DFT results

optB86b-vdW run on β-gallium(III) nitride(110) slab, 6.4 Å film finished: ionization energy = 6.00 eV [experiment: GaN (P63mc): ionisation energy = 7.5 eV (p-type; sum of electron affinity and band gap)]
DFT (PBEsol) run on Hf2Si2PI (P4mm) finished: lattice constant a = 3.561 angstrom, unit-cell parameter c = 8.854 angstrom
r2SCAN+rVV10 run on SeTe2Zn3 (I-4m2), neutral v_Se, 30-atom cell, from the pure elements finished: energy of formation = 3.76 eV
DFT (PBE) run on ordered Mg0.5Zn0.5O (P3m1), neutral v_Zn (site 2 of 3), 36-atom cell finished: total magnetic moment per cell = 1.97 Bohr magnetons, largest atomic spin magnetic moment = 0.329 Bohr magnetons
r2SCAN+D3(BJ) run on HfS3 (P21/m), sheet, 1 layer finished: energy of cleavage = 0.37 J/m^2
DFT (PBEsol) run on hcp magnesium metal(0001) slab, 20.6 Å film finished: average DOS within approximately ±0.2 eV of the Fermi level = 0.430 states/eV per atom
DFT-LDA run on PtTe (R-3m), two-dimensional crystal, 3 layers finished: average DOS within approximately ±0.2 eV of the Fermi level = 0.486 states/eV per atom
DFT-LDA run on rhombohedral perovskite praseodymium aluminate finished: net magnetic moment μ = 0.40 Bohr magnetons per atom
PBE0@PBE run on HfO8Si2Zr (I-4) finished: computed band gap = 7.14 eV
DFT (PBE) run on Ru2TiW(110) slab (P4/mmm), 10.4 Å film finished: average DOS within approximately ±0.2 eV of the Fermi level = 0.989 states/eV per atom
PET-MAD-S 1.6 (machine-learned potential) run on Ge2PdSi3W3 (Fmm2) finished: volume per atom = 14.3 Å^3/atom
DFT (PBEsol) run on HfLi2MoO6 (R3), neutral v_Li (3-fold site), 40-atom cell finished: total magnetic moment per cell = 0.999 Bohr magnetons, largest atomic spin magnetic moment = 0.106 Bohr magnetons
SCAN run on ordered Sc0.5Al0.5N(11-20) slab (P3m1), 10.0 Å film finished: ionization energy = 4.42 eV
HSE06@PBE run on zinc-blende GaAs (F-43m), (110) surface, 22.4 Å film finished: computed band gap = 1.12 eV [experiment: bulk GaAs (zincblende, F-43m): band gap = 1.4 eV]
DFT-LDA run on ordered In0.5Al0.5Sb (P-4m2) finished: Hill shear modulus = 26.99 GPa, Young's modulus E in the Hill approximation = 68.97 GPa, C11 = 93.10 GPa, C12 = 23.50 GPa, C13 = 39.10 GPa, C33 = 75.23 GPa
DFT (PBEsol) run on bismuth oxyselenide(100) slab (I4/mmm), 5.8 Å film finished: E_surf = 0.85 J/m^2
DFT (PBE) run on Ga3AlN4 (Cm), (010) surface, 7.9 Å film finished: electron affinity = 3.60 eV
DFT-LDA run on orthorhombic magnesium germanium nitride(100) slab, 5.5 Å film finished: ionization energy = 5.19 eV
DFT (PBEsol) run on Ag3Sb (Pmm2), Zn substituting for Ag (site 2 of 3), under -0.5% of biaxial strain in the (001) plane, 4.17% Zn finished: average DOS within approximately ±0.4 eV of the Fermi level = 0.279 states/eV per atom
MACE-MPA-0 (machine-learned potential) run on dhcp Al (P63/mmc) finished: volume per atom = 16.5 Å^3/atom [experiment: Al (Fm-3m): volume = 16.41 Å³/atom (diffraction)]
DFT-LDA run on AgAl (P-6m2), neutral v_Al, 36-atom cell, Al-rich finished: energy of formation = 0.17 eV
PBE+D3(BJ) run on ordered MoS1.5Se0.5 (Pmn21), Sb_Mo (next to 3 S and 3 Se), 12.5% Sb finished: lattice constant a = 3.247 angstrom, lattice parameter b = 12.18 angstrom, unit-cell parameter c = 5.626 angstrom, mean dopant-site bond length (CN = 6) = 2.600 angstrom, relative variation of the volume per atom = 3.548 %
MACE-MPA-0 (machine-learned potential) run on half-Heusler NiSiTi finished: longitudinal sound velocity vl (polycrystalline) = 6.767 km/s, shear sound speed (polycrystalline) = 3.702 km/s, Debye temperature from elastic constants = 504.7 K
r2SCAN meta-GGA run on wurtzite CdSe (P63mc) finished: computed band gap = 1.16 eV [experiment: band gap = 1.73 eV (bulk)]